First-principles data

With PBEsol, we obtain for chalcopyrite copper thiogallate (biaxial ε_∥ = -1.5%, (001) plane) a computed VBM–CBM gap of 0.9 eV. Measurements on unstrained CuGaS2 (chalcopyrite, I-42d) find a band gap of 2.4 eV.